Simulation summary

- CrLiO$_{4}$Pd$_{2}$ in #59: PBE+U lattice constant a 6.630 Å, lattice constant b 7.223 Å, lattice constant c 4.262 Å
- GeO$_{4}$Sn in #13, +2% biaxial strain parallel to (001): PBE volume 11.2 Å³ per atom
- fluorite-type PtSn$_{2}$ in #225: r2SCAN volume 22.8 Å³ per atom [measured: volume = 22.25 Å³/atom (diffraction)]
- SrTiO3 in Imma, -2.4% biaxial strain in the (001) plane: LDA mean electron effective mass 0.57 electron masses [measured: SrTiO3 (phase not stated): electron mass = 5 m_e (1.4e+20 carriers per cm³, 0.3 to 4 K, density-of-states, all ellipsoids, n-type, electronic heat capacity)]
- HfN$_{3}$W$_{2}$ in #10: PET-OMat-S (machine-learned potential) volume 10.7 Å³ per atom
- C$_{2}$SiSn in #160: LAK volume 13.4 Å³ per atom
- rock-salt magnesium selenide in #225: PBEsol formation energy -1.26 eV per atom [measured: formation enthalpy = -272 kJ/mol (NaCl type (B1), 298 K)]
- Li$_{2}$NbO$_{6}$Ta in #148, at a pressure of 8 GPa: PBE lattice constant a 5.111 Å, lattice constant c 13.68 Å, density 6.179 g/cm³, mean distance to the nearest neighbour 1.942 Å, shortest distance from O to its first shell of neighbours 1.932 Å, longest distance from O to its first shell of neighbours 1.981 Å